DFT results

According to AM05, double perovskite Ba2MgWO6 [Fm-3m] has a mean atomic volume of 13.2 Å3/atom. In experiments on Ba2MgWO6 (Fm-3m), the volume is 13.32 Å³/atom (diffraction).